First-principles data

At the PBEsol level, Ba3Au (space group Cmcm) shows a V/N of 44.5 Å³ per atom.

At the r2SCAN level, β-GdH2 shows a V/N of 12.3 Å³ per atom. When GdH2 (Fm-3m) is measured, the volume is 12.43 Å³/atom (diffraction).

At the r2SCAN level, NaIrSn4 (space group #140) shows a V/N of 24.6 Å³ per atom.

At the r2SCAN level, Nb4SiTe4 (space group #55) shows a V/N of 28.1 Å³ per atom.

At the r2SCAN+rVV10 level, RbZnP (space group #129) shows a V/N of 23.6 Å³ per atom.

At the r2SCAN+rVV10 level, CuSe2Cl (space group #24) shows a V/N of 23.9 Å³ per atom.

According to r2SCAN, TaNb2SnH (space group Ama2) has a V/N of 15.4 Å³ per atom.

According to r2SCAN, RhPSe (space group #198) has a V/N of 16.5 Å³ per atom.

At the optB86b-vdW level, KNbBr2Cl6 (space group #2) (no spin) shows a V/N of 28.5 Å³ per atom.

According to r2SCAN, HfReTc (space group #74) has a V/N of 16.9 Å³ per atom.

At the r2SCAN+rVV10 level, LiY3SiSe6S (space group #173) shows a V/N of 22.2 Å³ per atom.

At the r2SCAN level, Ti4RhPd (space group #65) shows a V/N of 15.6 Å³ per atom.

According to r2SCAN+rVV10, CaNBr (space group #12) has a V/N of 21.6 Å³ per atom.

According to r2SCAN+rVV10, Cs6S3Br7 (space group #3) has a V/N of 36.3 Å³ per atom.

According to r2SCAN, SrIr2Al (space group R-3m) has a V/N of 18.4 Å³ per atom.

At the r2SCAN level, SrSn3 (space group #221) shows a V/N of 28.4 Å³ per atom.